Calculated properties

Within r2SCAN+SOC, Ta at the Y position in Y2RuAgC (P4/mmm) (1 in 12) (remark: doubtful: it includes the strain energy of another functional's geometry) is found to have a substitution energy of 1.8 eV.
Within r2SCAN meta-GGA, the V2CGe(11-20) surface (R3m) (8.8 Å film) (remark: doubtful: the cells may be in different spin or electronic states, so their differences needn't come from the stated change) is found to have a surface energy of 2.5 J/m2.
Within HSE06 hybrid DFT, a 2D form of MoTe2 (P-6m2) (2 layers) is found to have an electron affinity of 3.7 eV. As measured, MoTe2 (P63/mmc) has an electron affinity of 4.14 eV (film, 5.6 nm, UPS valence edge combined with the Tauc gap).
Vanadium at the Ti position in L21 TiCu2Al (25% V) was studied in SCAN (remark: doubtful), where its net spin moment of the cell equals 2.506 μB.
Ni at the Mn position in MnB (I4_1/amd) (1 in 16) was studied in N12 (remark: doubtful: it includes the strain energy of another functional's geometry), where its substitution energy equals 0.6 eV.
Within r2SCAN meta-GGA, Nb at the Zr position in ZrNi2Si2 (I4/mmm) (1 in 5) is found to have a lattice constant a of 3.711 Å, a lattice constant c of 9.724 Å, a mean distance from the doped site to its 16 nearest neighbours of 2.955 Å and a change in volume per atom of -1.235 %.
Within DFT (PBEsol), the Sc2Zr2O7(1 1 0) surface (C2/m) (10.6 Å film) (remark: doubtful: the reference from which the result counts may be unsound) is found to have a surface energy of 0.8 J/m2.
Within SOGGA, MgSn4Te5 (I4/m) is found to have a volume of 30 Å³/atom.
Within DFT (PBEsol), a neutral As-site vacancy in ScAsSe (I4/mmm) (30-atom cell, from the pure elements) (remark: doubtful) is found to have a formation energy of 0.7 eV.
CaNi4Sb2 (P42/mnm) was studied in DFT (PBEsol), where its elastic constant C33 equals 206.4 GPa, its elastic constant C44 equals 61.25 GPa, its Poisson's ratio (Hill average) equals 0.332, its longitudinal speed of sound in a polycrystal equals 4.814 km/s, its transverse speed of sound in a polycrystal equals 2.412 km/s and its elastic Debye temperature equals 320.3 K.
Within MACE-MPA-0 (machine-learned potential), Pd at the Nb position in WC-type NbN (1 in 18) is found to have a substitution energy of 3.6 eV.
AlNiTe2Br2 (P-1) was studied in DFT-LDA (remark: doubtful: it includes the strain energy of another functional's geometry), where its energy of mixing from NiTeBr and AlTeBr in the C2/m structure equals -11.08 meV/atom.